Crystal & Space group & System & measured & Method & Remark & Calculated E$_g$^dir [eV] \\
\hline
WMoS$_2$Se$_2$ & P$\bar{6}$m2 & +3.6% biaxial strain in the (0001) plane, other dimensions held & WMoS2Se2 (alloy, P63/mmc): optical gap 1.74 eV (nanostructure, UV-Vis absorbance) & GFN1-xTB (tight binding) & doubtful: it relaxed to a cell whose proportions differ from the given one's by over 8% & 0.262 \\
HfZrO4 & P-4m2 & +3.6% uniaxial strain along [001], other dimensions held & - & GW (G0W0@PBE) & - & 6.062 \\
CaAl$_2$HfO$_6$ & R32 & - & - & DFT-LDA & - & 3.690 \\
In$_2$AlGaO$_6$ & R$\bar{3}$ & at 15 GPa & - & rev-vdW-DF2 & - & 2.060 \\
BaPbTi$_2$O$_6$ & P4/mmm & - & - & DFT (PBEsol) & - & 1.936 \\
Pt$_4$Tl$_2$Bi$_3$Cl$_3$ & - & nanosheet & - & vdW-DF-cx & - & 1.369 \\
marcasite-type FeSe$_2$ & Pnnm & +2% biaxial strain in the (010) plane, other dimensions held & - & GW (G0W0@PBE) & - & 0.710 \\
Nb2O5 & Pbam & - & Nb2O5 (orthorhombic, Pbam): band gap 3.5 eV & WC & - & 2.522 \\